CdHg4Se3Te2 [Imm2], +1.6% biaxial strain in the (001) plane, other dimensions held by SOGGA → energy relative to the unstrained structure 4.691 meV atom⁻¹, mean in-plane stress σ_∥ (positive = tensile) 1.539 GPa
CaRhGeSi2 [I4mm] by HSEsol → cell volume per atom 17 A^3/atom
Al5AsSb4 [R3m, rhombohedral], at a pressure of 2 GPa by r²SCAN → dilatation ΔV/V -3.138 %
CaMgS2 [P4/mmm] by AFQMC → cohesive energy (E_coh) 4.362 eV atom⁻¹
In2Ga3As4Sb [I-4m2, tetragonal] by SCAN+rVV10 → calculated band gap 0.0 eV
rhombohedral perovskite LaAlO3, -4.5% (0001) biaxial strain by r²SCAN (remark: without LO-TO splitting) → top zone-centre optical mode 780 1/cm
In2Ga2AlP5 [Imm2, orthorhombic] by HISS → calculated band gap 2.3 eV
CaCoRuGe2 [I-4m2] by HSE06 → DOS within ~0.2 eV of E_F 0.423 states/eV per atom
MnTeF [P3m1, trigonal] by r²SCAN (remark: not the ground state; doubtful: it includes the strain energy of another functional's geometry) → heat of formation -1.4 eV atom⁻¹
Pd4AgAu3 [R-3m, rhombohedral] by PBEsol → cell volume per atom 16 A^3/atom
KBa2SbO [P4/mmm] by MS1 → hole effective mass m_h* harmonically averaged over directions 0.236 mₑ
Cu2Se [C2/m, monoclinic] by rVV10 → cell volume per atom 17 A^3/atom [experimental value: Cu2Se (F-43m): volume 16.60 Å³/atom (diffraction)]
Ti2VMoSi4 [Pmm2, orthorhombic] by PBEsol (remark: without LO-TO splitting) → top zone-centre optical mode 436 1/cm
Cu2SbTe [Amm2, orthorhombic] by MACE-MPA-0 (machine-learned potential) → cell volume per atom 22 A^3/atom
CuAl2-type Ta2Ni, +2% (100) biaxial strain by PBEsol → lowest q = 0 optical phonon frequency ν_opt (minus sign if imaginary) 79.61 1/cm
Mn5Ni [P-62m, hexagonal] by MACE-MPA-0 (machine-learned potential) → lowest q = 0 optical phonon frequency ν_opt (minus sign if imaginary) 117.7 1/cm
Y3RhGa3Si2 [P-62m] by r²SCAN → phonon resistivity ρ_ph perpendicular to c at room temperature 38.92 micro-ohm cm, ρ_ph(300 K) along c 30.99 micro-ohm cm, λ 0.257, mean free path l_e of conduction electrons at room temperature 10.28 nm
Hf3C [Immm, orthorhombic] by r²SCAN → heat of formation -0.5 eV atom⁻¹
Mg2V2O7 [C2/m] by SCAN+rVV10 → cell volume per atom 12 A^3/atom [experimental value: Mg2V2O7 (P-1): volume 12.13 Å³/atom (diffraction)]
Sr2PbSe3 [P-3m1, trigonal] by r2SCAN0 → calculated lowest direct bandgap 3.366 eV
IrSbP [P21/c, monoclinic], -3% (001) biaxial strain by r²SCAN → energy relative to the unstrained structure 42.80 meV atom⁻¹, mean in-plane stress σ_∥ (positive = tensile) -12.81 GPa
Mg2CdSe3 [Cmc21, orthorhombic] by r²SCAN → static ε_r 8
BiSBr [P21/m, monoclinic] by LDA → calculated band gap 1.3 eV [experimental value: BiSBr (Pnma): band gap 1.95 eV (experimental value quoted from Springer Materials)]
AlBN2 [P-4m2, tetragonal], at a pressure of 6 GPa by HSE06 → calculated band gap 3.9 eV